At the r²SCAN level, Co2PtNiSi4 (Amm2) shows a volume per atom of 12.0 Å³ per atom.
According to PBEsol, LiGa$_{3}$ (Pm$\bar{3}$m) has a volume per atom of 15.9 Å³ per atom.
At the PET-OMat-S (machine-learned potential) level, Mo$_{3}$Au (Pm$\bar{3}$n) shows a volume per atom of 16.1 Å³ per atom.
According to PBEsol, Cs2SrSnGeTe4 (Cm) has a volume per atom of 37.9 Å³ per atom.
At the PET-OMAD-S (machine-learned potential) level, Bi3SbTe3 (P21/m) shows a volume per atom of 34.6 Å³ per atom.
At the HSEsol+SOC level, Ir$_{3}$GaC (Pm$\bar{3}$m) shows a volume per atom of 13.0 Å³ per atom.
According to rVV10, CH$_{4}$N$_{2}$Se (P$\bar{4}$2$_{1}$m) has a volume per atom of 13.6 Å³ per atom.
At the EAM (force field) level, Co4PdPt (Cm) shows a volume per atom of 12.4 Å³ per atom.
According to r²SCAN, Pb$_{2}$Zn$_{3}$Se$_{3}$Te$_{2}$ (R3m) (pressurized to 1 GPa) has a volume per atom of 30.0 Å³ per atom.
According to HSE06, Cd$_{3}$Hg$_{2}$ZnTe$_{6}$ (P3m1) has a volume per atom of 34.3 Å³ per atom.
At the PBEsol level, Cd$_{3}$In (Pm$\bar{3}$m) (+0.8% (001) biaxial strain) shows a volume per atom of 22.1 Å³ per atom.
According to PBEsol, Tl$_{2}$NbO$_{3}$F (I4mm) has a volume per atom of 16.6 Å³ per atom.
Experimentally, CdS (F-43m) has a volume of 24.81 Å³/atom (diffraction). At the LDA level, zinc-blende CdS shows a volume per atom of 23.8 Å³ per atom.
At the r²SCAN level, BaCo$_{3}$Ni$_{2}$ (P6/mmm) shows a volume per atom of 15.6 Å³ per atom.
According to Stillinger-Weber (force field), Cd6SSe2Te3 (Pmm2) has a volume per atom of 30.2 Å³ per atom.
When unstrained Ge2N2O (Cmc21) is measured, the volume is 13.68 Å³/atom (diffraction). At the PET-MAD-S 1.6 (machine-learned potential) level, Ge2N2O (Cmc21) (+1.5% uniaxial strain along [100]) shows a volume per atom of 13.9 Å³ per atom.
According to PET-MAD-S 1.6 (machine-learned potential), CsHgTlCl$_{6}$ (P312) (+1% uniaxial deformation along [11$\bar{2}$0]) has a volume per atom of 35.5 Å³ per atom.
According to SevenNet-0 (machine-learned potential), Cs₂USe₄ (I4/mmm) has a volume per atom of 39.6 Å³ per atom.
According to r²SCAN, Ba$_{2}$Cu$_{6}$In (P$\bar{3}$m1) has a volume per atom of 20.4 Å³ per atom.
At the MACE-MPA-0 (machine-learned potential) level, Mg2RuPdZn (Imm2) (remark: doubtful: it relaxed to a cell whose proportions differ from the given one's by over 8%) shows a volume per atom of 17.5 Å³ per atom.
According to r²SCAN, SnSi3C2Ge2 (Cm) (at 1.5 GPa) has a volume per atom of 15.8 Å³ per atom.
According to MACE-MPA-0 (machine-learned potential), NaSrHfNbO$_{6}$ (F$\bar{4}$3m) has a volume per atom of 13.6 Å³ per atom.
At the r²SCAN level, Fe4Ni2GaGe (P-4m2) shows a volume per atom of 11.7 Å³ per atom.
Experimentally, UAsS (P4/nmm) has a volume of 20.18 Å³/atom (diffraction). According to N12, UAsS (I4/mmm) has a volume per atom of 19.2 Å³ per atom.
Measurements on C10H24Cu2N4O8 (P-1) at ambient pressure find a volume of 8.57 Å³/atom (123 K, diffraction). At the PET-OMat-S+D3(BJ) (machine-learned potential) level, C10H24Cu2N4O8 (P-1) (at 2 GPa) (remark: not the ground state) shows a volume per atom of 7.8 Å³ per atom.
At the SevenNet-l3i5 (machine-learned potential) level, WMoNi$_{2}$ (P4/mmm) shows a volume per atom of 13.3 Å³ per atom.
Experimentally, Ag3AsSe3 (R3c) has a volume of 23.06 Å³/atom (diffraction). According to PET-MAD-S 1.6 (machine-learned potential), Ag$_{3}$AsSe$_{3}$ (R3c) has a volume per atom of 24.0 Å³ per atom.
Experiment gives unstrained NiGe (Pnma) a volume of 13.40 Å³/atom (diffraction). At the PBEsol level, orthorhombic NiGe (Pnma) (-0.5% uniaxial deformation along [001]) shows a volume per atom of 13.1 Å³ per atom.
At the CAM-B3LYP level, Mg3PN3 (P63/mmc) shows a volume per atom of 12.7 Å³ per atom.
According to WC, Mg$_{2}$TiAl (P4/mmm) has a volume per atom of 18.1 Å³ per atom.
At the MACE-MPA-0 (machine-learned potential) level, MnPtNi$_{4}$ (C2/m) shows a volume per atom of 12.2 Å³ per atom.
According to r²SCAN, HfFeAl$_{5}$ (P4/mmm) has a volume per atom of 15.8 Å³ per atom.